[DFT (r2SCAN)] rock-salt SrS: volume = 27.6 Å³ per atom [measured: volume 27.26 Å³/atom (diffraction)]
[SevenNet-0 (machine-learned potential)] Ti₂FeCo₂Ga [Cmcm]: volume = 13.0 Å³ per atom
[CHGNet 0.3.0 (machine-learned potential)] Sn₄C₃Ge [P3m1]: volume = 19.1 Å³ per atom
[PET-OMAD-S (machine-learned potential)] OsSbS [P21/c]: volume = 18.3 Å³ per atom
[DFT (PBEsol)] Ga₃P₂N [Cmc2₁]: volume = 16.7 Å³ per atom
[DFT (LDA)] ordered HgSe₀.₅S₀.₅ [P4̄m2]: volume = 26.4 Å³ per atom
[DFT (PBE)] Al₂S₃ [R3̄c]: volume = 17.5 Å³ per atom
[DFT (PBE)] MgPb₄SnS₆ [P2/m]: volume = 25.2 Å³ per atom
[rigid-ion Morse (force field)] CaZrO₃ [P3m1]: volume = 12.9 Å³ per atom [measured: CaZrO3 (Pm-3m): volume 12.99 Å³/atom (diffraction)]
[PET-OMat-S+D3(BJ) (machine-learned potential)] ordered InAs₀.₇₅Sb₀.₂₅ [P3m1]: volume = 30.2 Å³ per atom
[PET-OMAD-S (machine-learned potential)] Al₄As₃Bi [P4̄m2]: volume = 24.9 Å³ per atom
[DFT (LDA)] ordered GaTe₀.₅Se₀.₅ [P6₃mc]: volume = 26.6 Å³ per atom
[PET-MAD-S 1.6 (machine-learned potential)] RuCuAl₄ [R3̄m]: volume = 16.4 Å³ per atom
[DFT (PBE)] ordered Ta₀.₅Nb₀.₅B₂ [Immm]: volume = 9.3 Å³ per atom
[MACE-MPA-0 (machine-learned potential)] K₂Pb₂Si₂O₇ [P3̄]: volume = 17.4 Å³ per atom
[PET-MAD-S 1.6 (machine-learned potential)] TiTaSi₂ [Immm]: volume = 15.0 Å³ per atom
[DFT (PBEsol)] CdHgSTe [Cm]: volume = 29.5 Å³ per atom
[DFT (PBEsol)] TiO₂ [P6₂22]: volume = 19.7 Å³ per atom [measured: TiO2 (P42/mnm): volume 10.41 Å³/atom (diffraction)]
[SevenNet-0 (machine-learned potential)] IrCo₃ [Cmc2₁]: volume = 11.7 Å³ per atom
[DFT (PBE)] SrAg2Hg [Cmcm]: volume = 25.4 Å³ per atom
[DFT (r2SCAN)] zinc-blende GaP [F-43m]: volume = 20.6 Å³ per atom [measured: volume 20.24 Å³/atom (diffraction)]
[SCC-DFTB (tight binding)] Ag [R-3m]: volume = 19.3 Å³ per atom [measured: Ag (Fm-3m): volume 17.05 Å³/atom (293 K, diffraction)]
[DFT (PBE)] In₃Ga₂AlP₆ [Pm]: volume = 23.5 Å³ per atom
[DFT (PBEsol)] LiSr₃SbO₆ [R3̄c]: volume = 14.0 Å³ per atom